Computed values

compound, symmetry, system, functional, remark, result, measured
HfZrCl4, Pm, -, HSE06+D3, -, cell volume per atom 21.3 Å3/atom, -
zirconium nitride (Zr3N2), #166, -, r²SCAN, -, cell volume per atom 14.6 Å3/atom, -
indium gallium aluminum nitride (In3GaAl2N6), #156, -1.2% biaxial strain in the (0001) plane, DD-r2SCANH, -, theoretical lowest direct bandgap 1.907 eV, -
LiKSSe4, #82, -, r²SCAN, doubtful, average high-frequency dielectric constant 5.566; polarization-averaged long-wavelength refractive index 2.359, -
hexagonal delafossite YCuO2, -, +0.8% biaxial strain in the (10-10) plane, PBE0, -, theoretical lowest direct bandgap 4.869 eV, -
HgZnCd2Te4, Pmm2, -, HSE, -, ΔHf -0.52 eV per atom, -
BiSbSe2Te, P21/m, -, sX-LDA, -, theoretical lowest direct bandgap 0.676 eV; hole effective mass (harmonic mean over directions) 0.265 m_e, "BiSbSe2Te (tetradymite solid solution, R-3m): band gap = 0.3 eV (77 K, scanning tunneling spectroscopy)"
NaHSe (sodium hydrogen selenide), #5, -, r²SCAN, -, theoretical lowest direct bandgap 3.175 eV, -
intermetallic MgPtNiAl, #216, -, LAK, -, cell volume per atom 14.0 Å3/atom, -
Ba2Bi2O2Te3, #12, -, r²SCAN, -, crystallographic density Dx 6.634 g/cm3; ⟨dNN⟩ 2.569 angstrom; lattice constant a 14.70 angstrom; b-axis length 4.404 angstrom; c-axis lattice parameter 10.09 angstrom; angle between the a and c axes of the conventional cell 122.0 deg, -
magnesium lanthanum iron oxide (MgLa2FeO6), #148, -, HSE, doubtful, theoretical band gap Eg 3.15 eV, -
TiSiC2, #115, -, GGA-PBEsol, -, stiffness matrix element C13 138.9 GPa; stiffness matrix element C33 301.4 GPa; stiffness matrix element C44 47.08 GPa; Hill-averaged Poisson ratio 0.364; vL (polycrystal) 8.629 km/s; transverse elastic wave velocity in the polycrystal 3.993 km/s, -